cinnabar-type HgSe (P3221), Pb substituting for Hg, 1 in 12 by evGW0@r2SCAN => theoretical largest energy gap near the Fermi level 1.235 eV, theoretical electronic gap between occupied and empty levels 1.235 eV [experimental value: undoped HgSe (F-43m): band gap = 0.0 eV (zero-gap material)]
In2Ga2SSe3 (Pm, monoclinic), neutral Se(S) (next to 3 Ga), cell size N_atoms = 32 by HSE06+D3(BJ) => theoretical largest energy gap near the Fermi level 1.504 eV, theoretical electronic gap between occupied and empty levels 1.504 eV
Zn2SnSiO6 (C2, monoclinic), Bi(Sn), 1 out of 4 by HSE => theoretical largest energy gap near the Fermi level 1.785 eV, theoretical electronic gap between occupied and empty levels 1.290 eV, net magnetic moment of the simulation cell (spin only) 1 Bohr magnetons, maximum spin magnetic moment on a single atom 0.222 Bohr magnetons
Ga4AlN5 (Imm2, orthorhombic), As(N) (next to 4 Ga), 1 out of 25 by WC => theoretical largest energy gap near the Fermi level 1.570 eV, theoretical electronic gap between occupied and empty levels 1.570 eV [experimental value: Al0.2Ga0.8N (alloy, P63mc): optical gap = 3.88 eV (film, n-type, on sapphire, from transmission cut-off near 320 nm, nominal composition, optical transmission)]
8H-ZnS, I(S) (site 4 of 4), doped with 12.5% iodine by HSE => theoretical largest energy gap near the Fermi level 1.360 eV, theoretical electronic gap between occupied and empty levels 0.000 eV [experimental value: undoped ZnS (8H, P63mc): band gap = 3.83 eV]
LiLa2CuO2S2 (P-4m2), neutral La vacancy, 32-atom cell by HSE => theoretical largest energy gap near the Fermi level 2.887 eV, theoretical electronic gap between occupied and empty levels 0.000 eV, net magnetic moment of the simulation cell (spin only) 3 Bohr magnetons, maximum spin magnetic moment on a single atom 0.271 Bohr magnetons
Ca5Ge3O11 (P-1, triclinic), S(O) (site 4 of 11), 1 out of 22 by HSE => theoretical largest energy gap near the Fermi level 5.034 eV, theoretical electronic gap between occupied and empty levels 5.034 eV
LiYF4 (I41/a) by r2SCAN-L => theoretical largest energy gap near the Fermi level 8.290 eV, theoretical electronic gap between occupied and empty levels 8.290 eV [experimental value: band gap = 10.5 eV]
HgZn2Te3 (Cm) by DSH => theoretical largest energy gap near the Fermi level 1.615 eV, theoretical electronic gap between occupied and empty levels 1.615 eV
Sn4S3Se5 (P3m1, trigonal) by rev-vdW-DF2 => theoretical largest energy gap near the Fermi level 0.549 eV, theoretical electronic gap between occupied and empty levels 0.549 eV
CsRb2MgBr5 (Immm, orthorhombic), neutral Rb(Cs), cell size N_atoms = 36 by GGA-PBEsol => theoretical largest energy gap near the Fermi level 3.754 eV, theoretical electronic gap between occupied and empty levels 3.754 eV
β-CuCNS (P63mc, hexagonal), Rh(Cu), doped with 5.56% rhodium by DD-r2SCANH (remark: doubtful) => theoretical largest energy gap near the Fermi level 2.550 eV [experimental value: undoped CuCNS (P63mc): band gap = 3.6 eV]
LiSrCuF6 (P312), Cl substituting for F, 1 in 18 by HSE => theoretical largest energy gap near the Fermi level 4.596 eV, theoretical electronic gap between occupied and empty levels 2.732 eV, net magnetic moment of the simulation cell (spin only) 6 Bohr magnetons, maximum spin magnetic moment on a single atom 1.312 Bohr magnetons
K3Na2I5 (Immm, orthorhombic), S(I) (next to 4 K and 2 Na), 1 out of 15 by HSE => theoretical largest energy gap near the Fermi level 2.824 eV, theoretical electronic gap between occupied and empty levels 1.785 eV, net magnetic moment of the simulation cell (spin only) 1 Bohr magnetons
LiH3NI (P21, monoclinic), neutral V(H) (site 3 of 3), cell size N_atoms = 24 by PBE0 (remark: doubtful) => theoretical largest energy gap near the Fermi level 3.341 eV
RbTbCdTe3 (Cmcm, orthorhombic) by r2SCAN0 (remark: not the ground state; doubtful: the step to a band edge, which was taken from another method's bands, may not hold here) => theoretical largest energy gap near the Fermi level 3.054 eV, theoretical electronic gap between occupied and empty levels 3.054 eV
Ga4P3Sb (P1, triclinic), Te(Sb), 1 out of 4 by HSE => theoretical largest energy gap near the Fermi level 1.165 eV, theoretical electronic gap between occupied and empty levels 0.000 eV
Na2ZrGe2SO6 (P-1, triclinic), middle dopant–dopant configuration by GGA-PBEsol => theoretical largest energy gap near the Fermi level 3.105 eV, theoretical electronic gap between occupied and empty levels 3.105 eV
SnZnTe2, neutral Sn vacancy in a sheet, 36-atom cell by HISS => theoretical largest energy gap near the Fermi level 1.886 eV
Sr2CrNbO6 (C2/m, monoclinic), neutral V(Sr), cell size N_atoms = 30 by r2SCANh (remark: not the ground state) => theoretical largest energy gap near the Fermi level 1.780 eV, theoretical electronic gap between occupied and empty levels 0.000 eV, net magnetic moment of the simulation cell (spin only) 7 Bohr magnetons, maximum spin magnetic moment on a single atom 2.133 Bohr magnetons [experimental value: undoped Sr2CrNbO6 (Fm-3m): band gap = 2.36 eV (diffuse reflectance)]
NaAg2InCl6 (R3, rhombohedral), Sn(In), 1 out of 4 by DD-RSH-CAM (remark: doubtful) => theoretical largest energy gap near the Fermi level 2.206 eV
Cd6S5Se (Pmmm, orthorhombic) by HSE => theoretical largest energy gap near the Fermi level 0.888 eV, theoretical electronic gap between occupied and empty levels 0.888 eV
Rb3NaW2O8 (P-3m1), S substituting for O (2-fold site), 1 in 24 by HSE => theoretical largest energy gap near the Fermi level 5.336 eV, theoretical electronic gap between occupied and empty levels 5.336 eV
CsLaMnCl6 (P312, trigonal), In(Mn), 1 out of 6 by HSE => theoretical largest energy gap near the Fermi level 2.071 eV, theoretical electronic gap between occupied and empty levels 1.128 eV, net magnetic moment of the simulation cell (spin only) 26 Bohr magnetons, maximum spin magnetic moment on a single atom 4.632 Bohr magnetons